TiSiO4 (C2) was studied in DFT-PBEsol (remark: doubtful), where its hole conductivity effective mass (directional harmonic mean) equals 1.520 m_e.
B1 ErAs was studied in DFT-PBE, where its density equals 8.116 g cm⁻³, its ⟨dNN⟩ equals 2.915 Å, its unit-cell parameter a equals 5.830 Å and its average distance from the Er site to its 6 nearest neighbors equals 2.915 Å. Measurements on ErAs (Fm-3m) find a = 5.732 Å (diffraction).